DFT results

Q: What does r²SCAN give for HfGe2 (Cmcm) (-1% uniaxial strain along [001])?
A: The lattice parameter a is 3.797 Å, the b is 15.08 Å, the c-axis length is 3.716 Å, the theoretical density is 10.11 g/cm3, the avg. NN distance rNN is 2.661 Å and the minimum first-shell coordination distance d_min of Ge is 2.574 Å.
When HfGe2 (Cmcm) is measured, a = 3.815, b = 15.004, c = 3.78 Å (diffraction, on the paper's own axes).

Q: What does r²SCAN give for Al3NPAs (Imm2, #44) (+1% axial strain in the [010] direction)?
A: The lattice parameter a is 3.675 Å, the b is 3.716 Å, the c-axis length is 15.06 Å, the theoretical density is 3.244 g/cm3, the avg. NN distance rNN is 2.185 Å and the minimum first-shell coordination distance d_min of N is 2.021 Å.

Task: estimate the r²SCAN result for La2AlZn (Cmmm, #65).
Answer: lattice parameter a 5.280 Å, b 5.284 Å, c-axis length 7.768 Å, theoretical density 5.673 g/cm3, avg. NN distance rNN 3.269 Å and Zn–neighbour distance averaged over the 14 closest atoms 3.486 Å

Q: What does r²SCAN give for SiC (silicon carbide) (Imm2, #44) (at 4 gigapascals)?
A: The lattice parameter a is 3.050 Å, the b is 5.606 Å, the c-axis length is 5.175 Å, the theoretical density is 3.010 g/cm3, the avg. NN distance rNN is 1.742 Å and the minimum first-shell coordination distance d_min of Si is 1.867 Å.
In experiments on SiC (α (2H), P63mc) at ambient pressure, the density is 3.18 g/cm³ (single crystal, whiskers).

Task: estimate the r²SCAN result for MgZn2Se3 (P3m1, #156).
Answer: lattice parameter a 4.065 Å, c-axis length 9.998 Å, theoretical density 4.550 g/cm3 and avg. NN distance rNN 2.469 Å

Q: What does r²SCAN give for ordered MgS0.2Te0.8 (I-4m2, #119)?
A: The lattice parameter a is 4.479 Å, the c-axis length is 31.01 Å, the theoretical density is 3.544 g/cm3 and the avg. NN distance rNN is 2.703 Å.

Task: estimate the r²SCAN result for KScSTe (R3m, #160).
Answer: lattice parameter a 4.045 Å, c-axis length 23.24 Å, theoretical density 3.686 g/cm3, avg. NN distance rNN 2.861 Å and S–neighbour distance averaged over the 3 closest atoms 2.668 Å

Q: What does r²SCAN give for LuScAu2O6 (P2/m, #10)?
A: The lattice parameter a is 6.458 Å, the b is 3.228 Å, the c-axis length is 6.602 Å, the theoretical density is 8.775 g/cm3, the avg. NN distance rNN is 2.023 Å and the angle β between the conventional lattice vectors a and c is 102.6 deg.

Q: What does r²SCAN give for CaYSeS (R3m, #160)?
A: The lattice parameter a is 4.012 Å, the c-axis length is 20.02 Å, the theoretical density is 4.282 g/cm3 and the avg. NN distance rNN is 2.823 Å.

Q: What does HSE06 give for Cs2Cd2SSe2 (C2/m, #12) (biaxial ε∥ = -2%, (100) plane)?
A: The lattice parameter a is 14.54 Å, the b is 4.364 Å, the c-axis length is 8.636 Å, the theoretical density is 4.811 g/cm3, the avg. NN distance rNN is 2.797 Å and the minimum first-shell coordination distance d_min of S is 2.486 Å.

Q: What does r²SCAN give for Mg3PtAu2 (P4/mmm)?
A: The lattice parameter a is 3.183 Å, the c-axis length is 9.956 Å, the theoretical density is 10.90 g/cm3 and the avg. NN distance rNN is 2.780 Å.

Q: What does HSE06 give for Cu2ZnSnS4 (I-4) (+1% uniaxial strain along [001])?
A: The lattice parameter a is 5.432 Å, the c-axis length is 10.98 Å, the theoretical density is 4.502 g/cm3, the avg. NN distance rNN is 2.347 Å, the minimum first-shell coordination distance d_min of Cu is 2.333 Å and the distance from Cu to its farthest first-shell neighbor is 2.338 Å.
Experimentally, unstrained Cu2ZnSnS4 (I-4) has a = 5.411, c = 10.831 Å (powder, XRD). Experimentally, unstrained Cu2ZnSnS4 (kesterite, I-4) has a density of 4.547 g/cm³ (powder, X-ray density, X-ray diffraction).

Q: What does r²SCAN give for CdHgTe2 (I-42d)?
A: The lattice parameter a is 6.564 Å, the c-axis length is 13.15 Å, the theoretical density is 6.663 g/cm3 and the avg. NN distance rNN is 2.842 Å.

Task: estimate the r²SCAN result for AlSiP (R3m, #160).
Answer: lattice parameter a 3.853 Å, c-axis length 28.65 Å, theoretical density 2.327 g/cm3 and avg. NN distance rNN 2.335 Å

Q: What does r²SCAN give for Hf2GaBi3 (P-4m2, #115) (biaxial ε∥ = -3%, (001) plane)?
A: The lattice parameter a is 3.925 Å, the c-axis length is 8.996 Å, the theoretical density is 12.62 g/cm3, the avg. NN distance rNN is 2.929 Å, the minimum first-shell coordination distance d_min of Ga is 2.776 Å and the distance from Ga to its farthest first-shell neighbor is 3.023 Å.

Q: What does r²SCAN give for Mg7Ga (P-6m2) (remark: doubtful: the k-mesh, or the interpolation on it, may be too coarse)?
A: The lattice parameter a is 6.293 Å and the c-axis length is 4.998 Å.

Q: What does r²SCAN give for KZn4P3 (R-3m, #166)?
A: The lattice parameter a is 4.015 Å, the c-axis length is 34.24 Å, the theoretical density is 4.101 g/cm3 and the avg. NN distance rNN is 2.492 Å.
Measurements on it find a = 4.045, c = 34.184 Å (200 K, diffraction).

Q: What does HSE06 give for ordered Mg0.2Cd0.8Se (I-4, #82)?
A: The lattice parameter a is 9.652 Å, the c-axis length is 6.105 Å, the theoretical density is 5.074 g/cm3 and the avg. NN distance rNN is 2.619 Å.

Q: What does r²SCAN give for ordered W0.75Mo0.25 (Pm-3n, #223)?
A: The lattice parameter a is 5.047 Å, the theoretical density is 16.73 g/cm3 and the avg. NN distance rNN is 2.598 Å.

Q: What does r2SCAN+rVV10 give for NbMoSeTe3 (P3m1) (-3% biaxial strain in the (0001) plane)?
A: The lattice parameter a is 3.455 Å, the c-axis length is 14.03 Å, the theoretical density is 7.446 g/cm3, the avg. NN distance rNN is 2.676 Å, the minimum first-shell coordination distance d_min of Nb is 2.575 Å and the distance from Nb to its farthest first-shell neighbor is 2.790 Å.

Task: estimate the r²SCAN result for ZnS (zinc sulfide) (P3m1, #156).
Answer: lattice parameter a 3.808 Å, c-axis length 24.94 Å, theoretical density 4.133 g/cm3, avg. NN distance rNN 2.333 Å, minimum first-shell coordination distance d_min of Zn 2.332 Å and distance from Zn to its farthest first-shell neighbor 2.338 Å
As measured, ZnS (hexagonal, P63mc) has a density of 4.09 g/cm³.

Q: What does r²SCAN give for Ga4NP3 (Amm2, #38)?
A: The lattice parameter a is 3.695 Å, the b is 7.407 Å, the c-axis length is 10.44 Å, the theoretical density is 4.485 g/cm3 and the avg. NN distance rNN is 2.167 Å.

Task: estimate the r²SCAN result for NiPtB2 (I-4m2) (at 4.5 GPa).
Answer: lattice parameter a 3.612 Å, c-axis length 7.401 Å, theoretical density 9.473 g/cm3, avg. NN distance rNN 1.874 Å and average distance from the Ni site to its 4 nearest neighbors 2.070 Å

Q: What does r²SCAN give for YScAlN3 (P3m1, #156)?
A: The lattice parameter a is 3.194 Å, the c-axis length is 7.759 Å, the theoretical density is 4.915 g/cm3, the avg. NN distance rNN is 2.221 Å, the minimum first-shell coordination distance d_min of N is 2.150 Å and the distance from N to its farthest first-shell neighbor is 2.355 Å.

Q: What does r²SCAN give for CaNiN (calcium nickel nitride) (P4_2/mmc, #131)?
A: The lattice parameter a is 3.524 Å, the c-axis length is 7.050 Å, the theoretical density is 4.277 g/cm3 and the avg. NN distance rNN is 2.006 Å.
Experiment gives it a = 3.581, c = 7.01 Å.

Q: What does r²SCAN give for wurtzite AlSb (P63mc)?
A: The lattice parameter a is 4.359 Å, the c-axis length is 7.183 Å, the theoretical density is 4.179 g/cm3, the avg. NN distance rNN is 2.675 Å, the minimum first-shell coordination distance d_min of Sb is 2.675 Å and the distance from Sb to its farthest first-shell neighbor is 2.685 Å.
In experiments on AlSb (F-43m), the density is 4.26 g/cm³ (300 K).

Q: What does HSE06 give for chalcopyrite magnesium silicon arsenide (biaxial ε∥ = -3%, (001) plane)?
A: The lattice parameter a is 5.743 Å, the c-axis length is 11.12 Å, the theoretical density is 3.663 g/cm3, the avg. NN distance rNN is 2.408 Å, the minimum first-shell coordination distance d_min of Mg is 2.582 Å and the distance from Mg to its farthest first-shell neighbor is 2.582 Å.
Experimentally, unstrained MgSiAs2 (I-42d) has a = 5.908, c = 10.6 Å.

Task: estimate the HSE06 result for Mg2SiO4 (Cmc21).
Answer: lattice parameter a 2.759 Å, b 9.376 Å, c-axis length 9.354 Å, theoretical density 3.861 g/cm3, avg. NN distance rNN 1.843 Å and Mg–neighbour distance averaged over the 4 closest atoms 2.047 Å
As measured, Mg2SiO4 (phase not stated) has a density of 3.21 g/cm³ (orthorhombic).

Task: estimate the r²SCAN result for NaSr2LaSe4 (P2/m, #10) (biaxial ε∥ = -0.5%, (001) plane).
Answer: lattice parameter a 7.482 Å, b 4.384 Å, c-axis length 7.571 Å, theoretical density 4.610 g/cm3, avg. NN distance rNN 3.034 Å and minimum first-shell coordination distance d_min of Se 2.992 Å

Q: What does r²SCAN give for tetragonal thallium indium ditelluride (at 4.5 gigapascals)?
A: The lattice parameter a is 8.203 Å, the c-axis length is 7.065 Å, the theoretical density is 8.025 g/cm3, the avg. NN distance rNN is 2.967 Å, the minimum first-shell coordination distance d_min of In is 2.798 Å and the distance from In to its farthest first-shell neighbor is 2.798 Å.
In the lab, TlInTe2 (I4/mcm) at ambient pressure shows a = 8.494 Å.

Task: estimate the r²SCAN result for YbHgSn (P63mc) (+2% biaxial strain in the (0001) plane) (remark: doubtful: two programs disagree under PBEsol).
Answer: lattice parameter a 4.920 Å, c-axis length 7.550 Å and out-of-plane strain normal to (0001) -1.455 %

Task: estimate the r²SCAN result for InAlB2P4 (Pmm2).
Answer: lattice parameter a 3.536 Å, b 7.080 Å, c-axis length 5.383 Å, theoretical density 3.541 g/cm3, avg. NN distance rNN 2.147 Å and P–neighbour distance averaged over the 2 closest atoms 2.071 Å